Q: What does DFT-r2SCAN give for Mg3Sb2 [#224]?
A: The density is 3.624 g cm⁻³, the average nearest-neighbor distance is 2.866 Å, the a is 6.619 Å and the avg. NN distance at the Sb site (6 neighbors) is 2.866 Å.
Experimentally, Mg3Sb2 (P-3m1) has a density of 4.088 g/cm³ (298 K).

Task: estimate the DFT-PBE result for SrBaHf2O6 [#123].
Answer: density 7.763 g cm⁻³, average nearest-neighbor distance 2.256 Å, a 5.898 Å, c-axis lattice parameter 4.168 Å and avg. NN distance at the Hf site (6 neighbors) 2.085 Å

Task: estimate the DFT-PBEsol result for hcp Au [#194] (relaxed from hcp).
Answer: density 19.24 g cm⁻³, average nearest-neighbor distance 2.859 Å, a 2.859 Å, c-axis lattice parameter 4.802 Å and shortest interatomic distance involving Au 2.859 Å
In experiments on Au (P63/mmc), a = 2.9, c = 4.88 Å (diffraction). In experiments on Au (fcc, Fm-3m), the density is 19.32 g/cm³ (273 K).

Task: estimate the DFT-PBEsol result for CdRuAs2 [#160].
Answer: density 6.548 g cm⁻³, average nearest-neighbor distance 2.398 Å, a 3.975 Å, c-axis lattice parameter 20.20 Å and avg. NN distance at the Cd site (4 neighbors) 2.626 Å